lithium chloride (Immm), Cd substitutional on Li, (110)-oriented, in-plane biaxial strain of +1.5%, 1 of 27 sites doped by PBEsol → calculated largest energy gap near the Fermi level 3.728 eV, calculated occupied-unoccupied gap 0.218 eV; vs experimental value: undoped LiCl (NaCl structure, Fm-3m): band gap 9.4 eV
ScBiSb2Te6, sheet by LDA → calculated largest energy gap near the Fermi level 0.838 eV, calculated occupied-unoccupied gap 0.838 eV
AlBP2 (R3m), neutral Li at an interstitial site, 28-atom supercell by PBE+D3(BJ) (remark: doubtful) → calculated largest energy gap near the Fermi level 0.609 eV
InGa2Al3As6 (Pm) by PBEsol → calculated largest energy gap near the Fermi level 0.728 eV, calculated occupied-unoccupied gap 0.728 eV
MoS4W (P-6m2), Sc substitutional on Mo, 25% Sc-doped, under -0.5% (0001) epitaxial strain by rev-vdW-DF2 → calculated largest energy gap near the Fermi level 0.661 eV, calculated occupied-unoccupied gap 0.000 eV; vs experimental value: undoped MoS4W (alloy, P63/mmc): band gap 1.4 eV (photoluminescence at ambient conditions)
Cl6NiRb2Zn (P-3) by HSE06 → calculated largest energy gap near the Fermi level 3.691 eV, calculated occupied-unoccupied gap 3.691 eV, largest atomic spin magnetic moment 1.608 μ_B
Al4As2InP3 (Cm), neutral Al-on-As antisite defect (site 1 of 2), 30-atom supercell by PBE0 (remark: doubtful: the moment doesn't fit the electron count, so bands are partly filled on this k-mesh) → calculated largest energy gap near the Fermi level 0.292 eV, calculated occupied-unoccupied gap 0.000 eV, total magnetic moment per cell 1 μ_B, largest atomic spin magnetic moment 0.085 μ_B
CdO3Zn2 (P3m1), neutral missing Cd atom, 24-atom supercell by LDA (remark: doubtful: the moment doesn't fit the electron count, so bands are partly filled on this k-mesh) → calculated largest energy gap near the Fermi level 0.499 eV, calculated occupied-unoccupied gap 0.000 eV
cubic tungsten(VI) oxide, neutral H at an interstitial site, 32-atom supercell by r²SCAN → calculated largest energy gap near the Fermi level 0.520 eV, calculated occupied-unoccupied gap 0.520 eV; vs experimental value: undoped WO3 (P21/c): band gap 2.8 eV (approximate)
M'-YTaO4 (P2/c) by HSE06@PBE → calculated largest energy gap near the Fermi level 5.939 eV, calculated occupied-unoccupied gap 5.939 eV; vs experimental value: optical gap 5.1 eV (at an unstated temperature, from absorption and luminescence, on a powder)
greenockite (cadmium sulphide) by HSE06 → calculated largest energy gap near the Fermi level 2.278 eV, calculated occupied-unoccupied gap 2.278 eV; vs experimental value: band gap 2.53 eV (hexagonal)
Ga3AsP2 (P21), Si substituting for Ga (site 2 of 3), 1 in 12 by rSCAN → calculated largest energy gap near the Fermi level 1.086 eV, calculated occupied-unoccupied gap 0.000 eV
niningerite (magnesium sulfide), neutral O at an interstitial site, 32-atom supercell by HSE06@PBE → calculated largest energy gap near the Fermi level 3.843 eV, calculated occupied-unoccupied gap 3.843 eV
GeSi2 (P3m1) by HSE06@PBE → calculated largest energy gap near the Fermi level 1.001 eV, calculated occupied-unoccupied gap 1.001 eV
MgO4Zn3 (P3m1), neutral missing O atom (site 2 of 4), 32-atom supercell by HSE06@PBE → calculated largest energy gap near the Fermi level 1.686 eV, calculated occupied-unoccupied gap 1.686 eV; vs experimental value: MgO4Zn3 (alloy, P63mc): band gap 3.83 eV (film, optical absorption)
AlInN8Y6 (C2/m) by PBEsol → calculated largest energy gap near the Fermi level 0.641 eV, calculated occupied-unoccupied gap 0.641 eV
Ga4AlAs5 (I-4), neutral As vacancy (next to 4 Ga), 30-atom cell by PBE → calculated largest energy gap near the Fermi level 0.347 eV, calculated occupied-unoccupied gap 0.000 eV; vs experimental value: Al0.2Ga0.8As (alloy, F-43m): band gap 1.76 eV (film, low temperature, -400 mV bias, photocurrent onset)
GeO8Ti2V (Cmm2), neutral Ge-on-Ti antisite defect (site 2 of 2), 24-atom supercell by PBEsol → calculated largest energy gap near the Fermi level 0.587 eV, calculated occupied-unoccupied gap 0.000 eV
Ga2In2SSe3 (P3m1), Cl substitutional on S, 1 in every 4 substituted by PBE+D3(BJ) (remark: doubtful: the moment doesn't fit the electron count, so bands are partly filled on this k-mesh) → calculated largest energy gap near the Fermi level 0.272 eV, calculated occupied-unoccupied gap 0.000 eV
SnGe3Si2N8 (Pm) by RPBE → calculated largest energy gap near the Fermi level 2.345 eV, calculated occupied-unoccupied gap 2.345 eV
HfZr3O8 (Pmm2) by HSE06@PBE → calculated largest energy gap near the Fermi level 6.147 eV, calculated occupied-unoccupied gap 6.147 eV
Al2SSe (P3m1), Br substitutional on S (site 2 of 4), 1 in every 12 substituted by r2SCAN+D3(BJ) (remark: doubtful: the moment doesn't fit the electron count, so bands are partly filled on this k-mesh) → calculated largest energy gap near the Fermi level 1.180 eV, calculated occupied-unoccupied gap 0.000 eV
Ge4SSe2Te (Pm), neutral S-on-Se antisite defect (site 1 of 2), 32-atom supercell by optB86b-vdW → calculated largest energy gap near the Fermi level 0.725 eV, calculated occupied-unoccupied gap 0.725 eV
CuAu-ordered AlAs2In, +3% biaxial strain in the (001) plane by LDA → calculated largest energy gap near the Fermi level 0.232 eV, calculated occupied-unoccupied gap 0.232 eV